tetragonal perovskite lead(II) titanate (+1.6% biaxial strain in the (110) plane) was studied in PBEsol, where its hole effective mass mh* harmonically averaged over directions equals 0.505 m0, its E_strain equals 3.632 meV per atom and its mean in-plane stress σ∥ (positive = tensile) equals 2.874 GPa.
ordered PbSi0.5Ge1.5 (space group Cm) was studied in LDA, where its calculated Eg equals 0.0 eV.
In2Ga3AuSb6 (indium gallium gold antimonide) (space group P3m1) was studied in PBE, where its electronic density of states near the Fermi level (within about 0.4 eV) equals 0.310 states/eV per atom.
Within rev-vdW-DF2, ordered MoSe0.25Te1.75 (space group P3m1) (+0.5% biaxial strain in the (0001) plane) is found to have a lattice parameter a of 3.522 Å, a cell parameter along the c axis of 27.79 Å, a calculated density of 7.540 g cm⁻³, an average nearest-neighbor distance of 2.705 Å, a shortest center-to-vertex distance in the Te coordination polyhedron of 2.728 Å and a distance from Te to its farthest first-shell neighbor of 2.738 Å.
cubic perovskite strontium titanium trioxide (-1% uniaxial strain along [001]) was studied in vdW-DF, where its volume per atom equals 13 Å³ per atom. In the lab, unstrained SrTiO3 (Pm-3m) shows a volume of 11.91 Å³/atom (diffraction).
Within RPBE, magnesium germanium nitride (space group P3m1) is found to have a bulk modulus of 111 GPa.
LiInB2C2 (space group Imm2) was studied in PBEsol, where its electronic density of states near the Fermi level (within about 0.4 eV) equals 0.170 states/eV per atom.
cubic perovskite CsCdF3 (space group Pm-3m) (+3.6% uniaxial strain along [001], other dimensions held) was studied in PBEsol, where its calculated direct band gap equals 4.023 eV.
SnCuO2 (tin copper oxide) (space group P4mm) was studied in PBE+D3(BJ) (remark: doubtful: it relaxed to a cell whose proportions differ from the given one's by over 8%), where its volume per atom equals 15 Å³ per atom.
V3Co2NiSi3 (vanadium cobalt nickel silicide) (space group P3m1) was studied in MACE-MPA-0 (machine-learned potential) (remark: without LO-TO splitting), where its highest optical phonon frequency at Γ equals 325 cm⁻¹.
Within rev-vdW-DF2, WMoSSe3 (space group P3m1) (-1.5% uniaxial strain along [0001]) is found to have an avg. transverse strain εT of 0.085 %.
Within HSE06@PBE, Ba2ZrSnO6 (barium zirconium tin oxide) (space group Fm-3m) (+1% biaxial strain in the (001) plane) is found to have a calculated Eg of 5.3 eV. As measured, unstrained BaZr0.5Sn0.5O3 (alloy, Pm-3m) has a band gap of 4.2 eV (UV-vis diffuse reflectance at room temperature).